DFT results

PET-OMAD-S (machine-learned potential) predicts that Mg2ZnO3 in P-6m2 (+1% biaxial strain in the (0001) plane) has an isotropic average of the lattice thermal conductivity tensor at room temperature of 21.93 W m⁻¹ K⁻¹, a lattice contribution to the thermal conductivity normal to the c axis at room temperature of 18.41 W m⁻¹ K⁻¹, a c-axis phonon thermal conductivity κ$_{ph}$ at room temperature of 28.97 W m⁻¹ K⁻¹ and a directionally averaged lattice thermal conductivity at room temperature without isotope scattering of 22.58 W m⁻¹ K⁻¹.

r2SCAN+D4 gives ordered In0.25Al0.25Ga0.5P in Amm2, #38 a formation energy per atom of -0.5 eV atom⁻¹.

DFT-LDA predicts that ZrIr2Ni in P4/mmm has an atomic volume of 14 Å3/atom.

DFT-LDA predicts that K$_2$TiTaO$_6$ in #225 has a calculated electronic band gap of 0.0 eV.

GW (G0W0@r2SCAN) gives hafnium disulfide in #166 (at p = 1 GPa) a calculated smallest direct gap of 3.263 eV.

rev-vdW-DF2 predicts that ScPdAg in #107 has a N(E) within ~0.2 eV of E$_F$ of 0.599 states/eV per atom and an average Fermi velocity of 4.237 10⁵ m/s.

MN12-SX gives MgHgSi$_2$As$_4$ in #82 a calculated electronic band gap of 1.6 eV.

DFT-LDA predicts that C in Fd-3m (+2.4% uniaxial strain along [111]) has an energy relative to the unstrained structure of 11.54 meV atom⁻¹ and an applied uniaxial stress (σ > 0 for tension) of 27.74 GPa.

GFN1-xTB (tight binding) predicts that PtNi$_2$Si$_4$ in #166 has a C$_{44}$ of 29.55 GPa, a Poisson's ratio (Hill) of 0.353, a polycrystalline longitudinal elastic wave velocity v$_l$ of 4.302 km s⁻¹, a transverse wave speed c$_T$ in a polycrystalline solid of 2.050 km s⁻¹ and a θ$_D$ from the mean sound velocity of 276.7 K.

r2SCAN+SOC predicts that SrCaPt2Ga in Imm2 has an atomic volume of 22 Å3/atom.

hybrid DFT (HSE06) predicts that Cs$_2$NaLi$_3$F$_6$ in #5 has a conduction-band effective mass of 0.53 m_0.

DFT (r2SCAN) predicts that SrMgRh2Ge2 in P-3m1 has a density ρ of 6.587 g cm⁻³, an average nearest-neighbor distance of 2.645 angstrom, a cell length a of 4.292 angstrom, a c of 7.316 angstrom and an average distance from the Sr site to its 14 nearest neighbors of 3.493 angstrom.

PET-OMAD-S (machine-learned potential) predicts that GeSi3 in R3m has an atomic volume of 21 Å3/atom.

DFT (PBEsol) gives ZrZnAg in #107 an in-plane ρλ product of 6.666 10⁻¹⁶ Ω m² and a ρ$_0$ × λ (∥ c) of 11.22 10⁻¹⁶ Ω m².

DFT (PBEsol) gives MoZn$_3$ in #25 a N(E) within ~0.2 eV of E$_F$ of 0.383 states/eV per atom, an average Fermi velocity of 4.375 10⁵ m/s, a Voigt–Reuss–Hill shear modulus of 31.86 GPa, a Young's modulus (Voigt–Reuss–Hill average) of 88.58 GPa, a directionally averaged bare plasma frequency of 3.969 eV and a bulk resistivity × MFP, directional mean of 16.09 10⁻¹⁶ Ω m².

DFT (r2SCAN) gives chalcopyrite silver indium sulfide a formation energy per atom of -0.6 eV atom⁻¹.

PET-OMAD-S (machine-learned potential) predicts that Ag$_3$SbTe$_3$ in #161 (remark: without LO-TO splitting) has a highest phonon wavenumber at q = 0 (without LO–TO splitting) of 159 cm^-1.

LAK predicts that TiAg in #51 ((010)-plane biaxial strain: +1.2%) has a total magnetic moment per atom of 0.7 μB/atom.

hybrid DFT (HSE06) predicts that LuSi$_2$TaO$_8$ in #119 has a conduction-band effective mass of 1.86 m_0.

DFT (PBEsol) predicts that ordered In$_{0.4}$Sc$_{0.6}$N in #160 has a formation energy per atom of -1.0 eV atom⁻¹.

hybrid DFT (HSE06) predicts that Pb$_2$SnCl$_6$ in #166 has a calculated smallest direct gap of 3.752 eV.

WC gives NaScO$_2$ in #194 an atomic volume of 12 Å3/atom. Experiment gives NaScO2 (R-3m) a volume of 11.77 Å³/atom (diffraction).

DFT (PBEsol) predicts that PbHgTeSe in #8 has a calculated electronic band gap of 0.7 eV.

PET-OMat-S (machine-learned potential) predicts that Hf$_2$MnRu in #225 has a Voigt–Reuss–Hill shear modulus of 67.48 GPa, a Young's modulus (Voigt–Reuss–Hill average) of 178.6 GPa, a C$_{11}$ of 294.7 GPa, a C$_{12}$ of 104.8 GPa, a C$_{44}$ of 53.55 GPa and a Poisson's ratio (Hill) of 0.323.